Calculated properties

HSE06+D3 run on C2H2N2O [Pnma], at 1 GPa finished: calculated Eg^dir = 5.383 eV
r2SCAN+D3(BJ) run on SiSeS [P-4m2], on the lattice of GeSeS finished: calculated Eg^dir = 1.037 eV
r²SCAN run on Ba3Be3As2PH3 [R3], +0.8% biaxial strain in the (10-10) plane finished: calculated Eg^dir = 2.273 eV
r2SCANh run on C10H8N2 [P2_1/c] finished: calculated Eg^dir = 4.116 eV
HSEsol run on BaZnBiH [P3m1], on the lattice of SrZnBiH finished: calculated Eg^dir = 1.412 eV
r2SCAN0 run on ZrSrO3 [Cmcm], +5.4% shear strain between [100] and [001] finished: calculated Eg^dir = 6.151 eV
HSE run on InAl7N8 [P-3m1] finished: calculated Eg^dir = 5.306 eV, median optical excitation energy = 10.27 eV
HSE run on AlGa3PAs3 [P3m1] finished: calculated Eg^dir = 1.716 eV
r²SCAN run on Pb2Zn2KRb3 [Pm] finished: calculated Eg^dir = 0.670 eV
GLLB-SC run on C2H3AgClN [P2_1/m] finished: calculated Eg^dir = 5.670 eV
r²SCAN run on Ti2HfPb3O9 [P4/mmm], at 1.5 GPa finished: calculated Eg^dir = 1.977 eV
r²SCAN run on SbGaN2 [P3m1], at 3 GPa (remark: doubtful: the gap is so narrow that the bands may be crossed or inverted) finished: calculated Eg^dir = 0.506 eV
GGA-PBEsol run on BiOF [R-3m], on the lattice of HoOF finished: calculated Eg^dir = 3.132 eV [expt.: unstrained BiOF (P4/nmm): band gap 3.93 eV (powder, diffuse reflectance)]
HSEsol run on Zr2Y2O7 [Fd-3m], +3.6% uniaxial strain along [001] finished: calculated Eg^dir = 4.327 eV
M06-HF run on PbSnSe2 [P21/m] finished: calculated Eg^dir = 5.624 eV
HSE run on Ti3Si5C8 [P3m1] finished: calculated Eg^dir = 1.899 eV
mBJ run on SnLi2MgS4 [I-42m] finished: calculated Eg^dir = 3.336 eV
HSE06+D3 run on phenanthrene (C14H10), at 1 GPa finished: calculated Eg^dir = 3.582 eV
HSE run on HfO [P-62m] (remark: doubtful) finished: calculated Eg^dir = 0.465 eV
PBEsol+D3 run on chalcopyrite SnZnP2 [I-42d], +2% biaxial strain in the (110) plane finished: calculated Eg^dir = 0.671 eV [expt.: SnZnP2 (chalcopyrite, I-42d): band gap 1.45 eV (300 K, direct, undoped)]
r2SCANh run on Zn3Cd2Se3Te2 [R3m] finished: calculated Eg^dir = 0.914 eV
sX-LDA run on PtSnSr2O6 [Fm-3m] finished: calculated Eg^dir = 1.405 eV, median optical excitation energy = 8.479 eV
HSE run on Zn2Cd3MgSe6 [Cm], -1.5% biaxial strain in the (001) plane finished: calculated Eg^dir = 1.967 eV
DD-RSH-CAM run on C5H5BO4 [P21/c], +1.2% biaxial strain in the (001) plane finished: calculated Eg^dir = 5.402 eV
DD-r2SCANH run on W2ScNaO8 [P-3m1], on the lattice of NaAlW2O8 finished: calculated Eg^dir = 7.217 eV, median optical excitation energy = 11.37 eV
HISS run on ZrHfPb2O6 [Fm-3m] finished: calculated Eg^dir = 4.052 eV, hole effective mass mh* harmonically averaged over directions = 0.476 m_e
HSE06+D3 run on C6H7BrO3 [P1] finished: calculated Eg^dir = 6.302 eV
TM run on Mg5SSeTe3 [R3m] finished: calculated Eg^dir = 1.918 eV
AM05 run on LaIn2BiSe4 [P2/m], +2.4% biaxial strain in the (010) plane, other dimensions held finished: calculated Eg^dir = 0.894 eV
GGA-PBEsol run on Li2PbF6 [P-31m] finished: calculated Eg^dir = 3.161 eV
mTASK run on SnTl2SeTe [P2_1/m] finished: calculated Eg^dir = 1.240 eV
HSE06+D3 run on C6H9BrN2Se2 [C2/c] finished: calculated Eg^dir = 3.369 eV